With MACE-MPA-0 (machine-learned potential), we obtain for HgZnTe2 (P-4m2) an energy of formation of -0.33 eV per atom. With r2SCAN, we obtain for WC-type tantalum carbide an energy of formation of -0.29 eV per atom. Measurements on TaC (cubic, Fm-3m) find a formation enthalpy of -143.1 kJ/mol, or -0.7416 eV/atom (298 K). Calculations on monoclinic ZrTi3Si2Ge2 (Pm) (+0.8% equibiaxial strain in (010)) with MACE-MPA-0 (machine-learned potential) yield an energy relative to the unstrained cell of 1.709 meV/atom and a mean in-plane stress, positive in tension of 2.091 GPa. With HSE06, we obtain for tetragonal Sc3Ge2N3O4 (I-4m2) a computed band gap of 2.52 eV. With HSE06@PBE, we obtain for InGa3O6 (R3) (+1.5% biaxial strain in the (0001) plane) a computed smallest direct gap of 3.983 eV. Experimentally, In0.5Ga1.5O3 (alloy, monoclinic beta-Ga2O3 type (dominant), C2/m) has a band gap of 4.55 eV (film). Calculations on orthorhombic Sr2TiPbO6 (Amm2) with PBE (remark: doubtful) yield a mean electron mass of 0.81 electron masses. With PW91, we obtain for rock-salt CrN (Fm-3m) (remark: not the ground state) a density of states at the Fermi level of 1.242 states/eV per atom, a mean Fermi velocity of 1.930 10⁵ m/s, a spin polarisation near the Fermi level of 81.86 % and a largest spin moment on one atom of 2.592 μB. Experimentally, it has an ordered moment of 2.4 μB (for Cr, in the orthorhombic phase below the Néel point, by neutron diffraction). With PET-MAD-S 1.6+D3(BJ) (machine-learned potential), we obtain for rhombohedral BaSr3F8 (R-3m) an energy of formation of -4.29 eV per atom. Calculations on monoclinic GeSi2N4 (Pm) (+3% [010] uniaxial strain, lateral dimensions fixed) with PBEsol (remark: doubtful) yield an energy relative to the unstrained cell of 14.15 meV/atom. With r2SCAN+D3(BJ), we obtain for cubic Li2AuSn (F-43m) (at the lattice parameters of Li2AuGe) a density of states within about 0.2 eV of the Fermi level of 0.211 states/eV per atom and a mean Fermi velocity of 11.91 10⁵ m/s. With GFN1-xTB (tight binding), we obtain for WMoS3Se (Cm) (+3% biaxial strain in the (100) plane) a volume of 18.4 Å³ per atom. Calculations on rocksalt silver fluoride with PBE+D3 yield a mean Fermi velocity of 2.009 10⁵ m/s.